Simulation summary

HSE06+D3 run on hexagonal S₂W in P6₃/mmc finished: calculated minimum direct energy gap = 2.40 eV, ρ_calc = 8.19 g/cm3, energy relative to competing phases = -911 meV atom⁻¹ [experimental value: smallest direct gap = 1.98 eV (300 K, A exciton transition energy, exciton binding not added), density = 7.5 g/cm³ (hexagonal, 298 K)]
HSE06 run on monoclinic AlSe₃Y in Pm finished: calculated minimum direct energy gap = 2.56 eV
HSE06 run on rhombohedral BiNaTe₂ in R-3m finished: calculated minimum direct energy gap = 1.85 eV
HSE06 run on rhombohedral B₂CsH₈K in R-3m finished: calculated minimum direct energy gap = 7.20 eV
HSE06+D3 run on ilmenite LiNbO₃ finished: calculated minimum direct energy gap = 5.60 eV, calculated E_g^SOC = 5.60 eV, ρ_calc = 4.61 g/cm3, energy relative to competing phases = 38 meV atom⁻¹ [experimental value: LiNbO3 (R3c): smallest direct gap = 4.12 eV (optical absorption), optical gap = 3.78 eV (single crystal, indirect, non-reduced crystal, optical absorption), density = 4.7 g/cm³ (single crystal, Li-deficient)]
HSE06 run on Pb3SnO8 in P3221 finished: calculated minimum direct energy gap = 1.77 eV
r2SCANh run on monoclinic CLaO in C2/m finished: calculated minimum direct energy gap = 4.22 eV, ρ_calc = 5.36 g/cm3, energy relative to competing phases = 24 meV atom⁻¹
rev-vdW-DF2 run on monoclinic AgCl₄Cs in C2/c finished: calculated minimum direct energy gap = 1.09 eV
HSE06 run on monoclinic Cd₂CuGaS₄ in Cm finished: calculated minimum direct energy gap = 1.27 eV, ρ_calc = 4.39 g/cm3, energy relative to competing phases = 67 meV atom⁻¹
HSE06 run on β-MgMoO₄ finished: calculated minimum direct energy gap = 5.43 eV, ρ_calc = 3.79 g/cm3, energy relative to competing phases = -27 meV atom⁻¹ [experimental value: optical gap = 4.97 eV (the energy at which the edge's Urbach tails converge, from 100 to 500 K, by optical absorption, on a single crystal)]
HSE06 run on tetragonal CdMg₂Se₄Zn in I-4 finished: calculated minimum direct energy gap = 2.74 eV
HSE06 run on rhombohedral Ca₄GeO₆ in R-3c finished: calculated minimum direct energy gap = 5.48 eV, calculated E_g^SOC = 5.31 eV